Computed values

PBE0@PBE run on LiHNb2O6 (R3, rhombohedral) finished: theoretical E_g = 5.6 eV
optB88-vdW run on HfNbSi2C4 (P3m1, trigonal), uniaxial strain ε = -1.5% along [0001] finished: theoretical E_g = 0.0 eV
DFT-PBE run on Ga2S2Se (P-3m1), at 1 GPa finished: theoretical E_g = 0.0 eV
HSE06@PBE run on NaNbCl6, two-dimensional structure, in-plane ε_xx = ε_yy = +3% finished: theoretical E_g = 4.0 eV
PBE+D3(BJ) run on ScSbSTe2 (R3m) finished: theoretical E_g = 0.0 eV
DFT-r2SCAN run on kesterite Cu2ZnGeSe4, under biaxial strain of -4.5% in the (100) plane finished: theoretical E_g = 0.4 eV [experiment: unstrained Cu2ZnGeSe4 (I-4): band gap 1.38 eV (powder, diffuse reflectance)]
DFT-PBEsol run on Zr2N2S (P63/mmc), at 1.5 GPa finished: theoretical E_g = 0.5 eV [experiment: Zr2N2S (P63/mmc): optical gap 2.9 eV (film, nanostructure, 99 nm, ellipsometry)]
HSE06@PBE run on HgZn3Se2Te2 (Pmm2), +1% biaxial strain in the (001) plane finished: theoretical E_g = 1.1 eV
HSEsol run on ScN (P6_3mc, hexagonal), with the lattice vectors of GaN finished: theoretical E_g = 4.0 eV [experiment: unstrained ScN (Fm-3m): band gap 0.9 eV]
GW (G₀W₀@PBE) run on ordered Na0.5Li2.5P (P3m1, trigonal) finished: theoretical E_g = 1.7 eV
PBE+SOC run on perovskite SrTaNO2, under biaxial strain of +4.5% in the (100) plane finished: theoretical E_g = 0.9 eV [experiment: unstrained SrTaNO2 (I4/mcm): optical gap 2.1 eV (powder, diffuse reflectance onset)]
RPBE run on zinc-blende CuCl, uniaxial strain ε = -1% along [001] finished: theoretical E_g = 0.5 eV [experiment: unstrained CuCl (F-43m): band gap 3.5 eV (direct, approximate)]